rock-salt ScP (Fm-3m), neutral O interstitial, 32-atom cell, P-rich
functional: PW91
remark: doubtful: it includes the strain energy of another functional's geometry
energy of formation: -1.2 eV

LiPd₂Cu (Fm3̄m), (110) face, 10.6 Å slab
functional: r2SCAN
remark: doubtful
DOS within ~0.2 eV of EF: 0.462 states/eV per atom

GaAsP₂ (Cm)
functional: PET-OMat-S+D3(BJ) (machine-learned potential)
lowest Γ-point phonon frequency excluding acoustic modes (imaginary reported as negative): 70.01 cm-1

orthorhombic Ni₃Sb, (100) face, 8.6 Å slab
functional: LDA (VWN)
remark: doubtful: it includes the strain energy of another functional's geometry
surface energy γ: 1.7 J/m2

ZrCl3 (P63/mcm), neutral Cl vacancy, 24-atom cell, Cl-rich
functional: rev-vdW-DF2
energy of formation: 4.3 eV

rhombohedral MoS₂, 2D sheet, 1-layer slab
functional: r²SCAN+rVV10
E_vac − E_VBM: 6.1 eV
measured: MoS2 (2H monolayer, P63/mmc): ionisation energy 6.02 eV (monolayer, UPS)

Pt₁₀AuAlP₂ (Pmmm), V_P× defect, supercell size: 28 atoms
functional: PW91
DOS within ~0.4 eV of EF: 0.651 states/eV per atom

Cu₂O (Pn3̄m), (111) face, 9.7 Å slab
functional: PBE+U
electron affinity χ: 4.2 eV
measured: Cu2O (Pn-3m): electron affinity 3.1 eV (approximate value)

HfZrO₄ (Pmmn), (010) face, 5.4 Å slab
functional: revPBE
E_vac − E_VBM: 4.5 eV

InGaAs₂ (R3m), V_Ga× defect (site 2 of 2), 32-atom supercell, referenced to the pure elements
functional: PET-OMat-S (machine-learned potential)
energy of formation: 2.8 eV

WGeSi (I4mm), (100) surface, 4.9 Å film
functional: PET-OMat-S (machine-learned potential)
surface energy γ: 2.0 J/m2

TaWMo₂ (Cmm2)
functional: r2SCAN
DOS within ~0.2 eV of EF: 0.407 states/eV per atom
average band velocity magnitude at EF: 7.242 10⁵ m/s

Sc₃Al₂N₅ (Immm), (001) face, 22.8 Å slab
functional: PBEsol
surface energy γ: 2.8 J/m2

Zr₁₀Sn₇ (P3̄1m), As_Sn defect (6-fold site), substitution level 1/14
functional: MACE-MPA-0 (machine-learned potential)
ΔE_sub: -2.3 eV

BeGeAs₂ (R3m), Si_Ge defect, substitution level 1/7
functional: PBE
ΔE_sub: -0.1 eV

TiCrO4 (Cmmm), (010) surface, 13.0 Å film
functional: WC
magnetic moment: 0.3 μB/atom